Formula  Space group  measured  Method  Calculated band gap [eV]
D022 TaPt₃  -  -  r2SCAN  0.0
KNa2NiO2  I4/mmm  -  HSE06  3.0
VO₂(M1)  P2₁/c  band gap 0.7 eV (monoclinic, low-temperature semiconducting phase)  r2SCAN  0.0
GaHfF₇  P1̄  -  r²SCAN+rVV10  7.3
MgFe₄O₇  C2/c  -  HSE06  4.0
Pb2ScOsO6  C2/m  -  r2SCAN  0.5
V₃Si  Fm3̄m  V3Si (Pm-3n): band gap 0 eV (a metal, no gap)  r2SCAN  0.0
La2Ni2Se5  Pnma  -  r²SCAN+rVV10  0.1